Computed values

A neutral N vacancy (Vac_N) (next to 6 V) in N7V6W [R-3, rhombohedral] (28-atom cell) was studied in DFT (PBEsol), where its electronic density of states near the Fermi level (within about 0.4 eV) equals 0.571 states/eV per atom.
ordered Ge0.125Sn0.875 [P-43m, cubic] was studied in DFT (PBEsol), where its electronic density of states near the Fermi level (within about 0.4 eV) equals 0.118 states/eV per atom.
Within r2SCAN meta-GGA, MoN2Zr [P-6m2, hexagonal] is found to have an electronic density of states near the Fermi level (within about 0.4 eV) of 0.401 states/eV per atom.
A neutral Sn vacancy (VSn) in ordered Sn0.25Si0.25Ge0.5 [R3m, rhombohedral] (28-atom cell) was studied in revPBE, where its electronic density of states near the Fermi level (within about 0.4 eV) equals 0.242 states/eV per atom.
Within r2SCAN meta-GGA, an Ag substitutional on Ru (AgRu) in AlRu2Ti [P4/mmm, tetragonal] (6.25% Ag) (remark: doubtful) is found to have an electronic density of states near the Fermi level (within about 0.4 eV) of 0.360 states/eV per atom.
Within optB88-vdW, a substitutional Zn impurity (ZnCu) in hcp Cu (under -1.2% of biaxial strain in the (0001) plane, 2.78% Zn) is found to have an electronic density of states near the Fermi level (within about 0.4 eV) of 0.306 states/eV per atom.
A C substitutional on As (CAs) in AlAsGaN [P3m1, trigonal] (11.1% C) was studied in DFT (PBE), where its electronic density of states near the Fermi level (within about 0.4 eV) equals 0.136 states/eV per atom.
Within DFT (PBEsol), a neutral C vacancy (VC) in CGe5 [P3m1, trigonal] (24-atom cell) is found to have an electronic density of states near the Fermi level (within about 0.4 eV) of 0.230 states/eV per atom.
AlMo6Pt [Pm-3, cubic] was studied in DFT (PBE), where its electronic density of states near the Fermi level (within about 0.4 eV) equals 0.666 states/eV per atom.
Within DFT (PBEsol), C substituting for N in δ-WN [P-6m2] (1 in 18) is found to have an electronic density of states near the Fermi level (within about 0.4 eV) of 0.483 states/eV per atom.
Within r2SCAN meta-GGA, ordered Hf0.25Zr0.25Ti0.5N [P-1, triclinic] is found to have an electronic density of states near the Fermi level (within about 0.4 eV) of 0.392 states/eV per atom.
In substituting for Pt (4-fold site) in Pt2HgSe3 [P-3m1] (1 in 12) was studied in DFT-LDA, where its electronic density of states near the Fermi level (within about 0.4 eV) equals 0.201 states/eV per atom.
Within vdW-DF-cx, an As substitutional on Ge (AsGe) (site 1 of 3) in BaGe5 [Imma, orthorhombic] (3.33% As) is found to have an electronic density of states near the Fermi level (within about 0.4 eV) of 0.295 states/eV per atom.
trirutile CoO6Sb2 was studied in DFT (PBEsol), where its electronic density of states near the Fermi level (within about 0.4 eV) equals 0.259 states/eV per atom, its near-EF spin polarization equals -85.50 % and its maximum site-projected spin moment equals 2.584 μB. In experiments on CoO6Sb2 (P42/mnm), the ordered moment is 3.3 μB (powder, for Co, neutron diffraction).
Within PBE+D3(BJ), a neutral W vacancy (Vac_W) in Se4VW [P-6m2, hexagonal] (24-atom cell) is found to have an electronic density of states near the Fermi level (within about 0.4 eV) of 0.577 states/eV per atom, a near-EF spin polarization of -6.04 %, a net spin magnetic moment per cell of 3.508 μB and a maximum site-projected spin moment of 0.831 μB.
tetragonal Si2W [I4/mmm, tetragonal] (under -0.5% of biaxial strain in the (001) plane) was studied in PW91, where its electronic density of states near the Fermi level (within about 0.4 eV) equals 0.131 states/eV per atom.